| Formula | Space group | System | Method | Calculated bandgap energy [eV] | measured |
|---|---|---|---|---|---|
| MgSO | R3m | +1.6% biaxial strain parallel to (0001) | vdW-DF | 0.00 | - |
| cubic double perovskite Sr₂GaSbO₆ | - | - | PBE | 1.12 | Sr2GaSbO6 (B-site ordered tetragonal double perovskite, I4/m): band gap = 3.83 eV (powder, 300 K, diffuse reflectance) |
| cubic SrF₂ | Fm3̄m | pressurized to 6 GPa | PBE+D4 | 7.23 | - |
| cubic SrTiO₃ | - | - | GLLB-SC | 3.94 | band gap = 3.2 eV (bulk) |